trigonal BTe (P$\bar{3}$m1), constrained to the BSe lattice by rev-vdW-DF2 → reflectance at 589 nm 33.88 %, refractive index at 589 nm 3.782, extinction coefficient at 589 nm 0.120, refractive index at 193 nm 1.830, extinction coefficient at 193 nm 2.761
tetragonal Ca$_{4}$Rh$_{2}$Au$_{2}$CN (I4/mmm) by WC → density of states within about 0.2 eV of the Fermi level 0.271 states/eV per atom
Cu7PtIn (Imm2) by DFT (PBEsol) → formation energy -0.07 eV/atom
orthorhombic Mg$_{3}$GaSn$_{4}$ (Pmmm) by DFT (PBEsol) → bulk modulus 52 GPa
hexagonal lutetium monotelluride (P$\bar{6}$m2) by r²SCAN+D3(BJ)-ATM → density of states within about 0.2 eV of the Fermi level 0.969 states/eV per atom, mean Fermi velocity 3.870 10⁵ m/s
trigonal SiSb$_{4}$Se$_{7}$ (P$\bar{3}$m1) by PBEsol0 (remark: doubtful) → calculated smallest direct gap 0.773 eV
monoclinic Ba$_{3}$Al$_{2}$In$_{4}$ (C2/m) by DFT (LDA) → calculated band gap 0.00 eV
monoclinic C$_{28}$H$_{20}$F$_{4}$N$_{6}$ (P2$_{1}$/m), at 1.5 GPa by PET-OMAD-S+D3(BJ) (machine-learned potential) → volume 9.1 Å³/atom [experimental value: C28H20F4N6 (P21/m) at ambient pressure: volume = 10.30 Å³/atom (200 K, diffraction)]